dititanium nitride (Pnnm, no. 58), lattice parameters set to Zr2N values
functional: PBEsol+DMFT
largest local d moment surviving at long times in the paramagnet: 0.140 μ_B
highest instantaneous on-site magnetic moment of the d electrons: 1.582 μ_B
ratio of the quasiparticle effective mass to the band mass: 1.263

chalcopyrite cadmium tin diarsenide, (100) in-plane biaxial strain of -1%
functional: HISS
calculated bandgap: 0.7 eV
lab value: unstrained CdSnAs2 (I-42d): band gap 0.26 eV

HfMgSiO5 (Cc, no. 9)
functional: TASK
m_e*: 1.14 mₑ

γ-H2CdO2, (001) in-plane biaxial strain of +1%
functional: HSE06
calculated lowest direct band-gap energy E_dir: 3.541 eV

strontium carbonate (Ama2, no. 40)
functional: PBEsol
m_e*: 0.81 mₑ

LaAt3 (Cmcm, no. 63)
functional: HSE06+D3(BJ)
mean atomic volume: 39 Å³ per atom

magnesium zinc oxide (Mg3ZnO4) (Pm-3m, no. 221), [111] axis strained uniaxially by -3%
functional: MACE-MPA-0 (machine-learned potential)
mean atomic volume: 10 Å³ per atom

zinc aluminum gallium selenide (ZnAlGaSe4) (I-4, no. 82)
functional: PBEsol
m_e*: 0.16 mₑ

MgSnAsP (I212121), on the lattice of MgGeAsP
functional: AK13
calculated lowest direct band-gap energy E_dir: 2.465 eV

SnBe2SiP4 (I-4, no. 82), (001) in-plane biaxial strain of +3%
functional: r2SCAN
mean atomic volume: 19 Å³ per atom

titanium cobalt silicide (TiCoSi) (P6_3mc, no. 186)
functional: r2SCAN
phonon-limited in-plane resistivity ρ_ab at 300 K: 74.99 uOhm cm
phonon resistivity ρ_ph parallel to c at T = 300 K: 76.83 uOhm cm
electron-phonon coupling constant λ: 0.802
electron mean free path λ (300 K): 2.509 nm

niobium disilicide (Cmcm, no. 63)
functional: MACE-MPA-0 (machine-learned potential)
mean atomic volume: 15 Å³ per atom
lab value: NbSi2 (P6222): volume 14.60 Å³/atom (diffraction)